Simulation summary

## TiAl, thin film exposing the (110) face, ~10 Å thick ({100} of the parent cubic lattice)
WC results
work function Φ: 4.1 eV

## cubic SrCl2 (111) surface, 12.0 Å slab
PBE results
computed energy gap: 5.0 eV
experiment: bulk SrCl2 (Fm-3m): band gap = 7.5 eV

## InGaScAl3N6 (Cm)
PBEsol results
electron effective mass m*: 0.24 m_0

## cubic K2S (Fm-3m)
LDA results
volume per atom: 31 Å³/atom
experiment: volume = 33.65 Å³/atom (diffraction)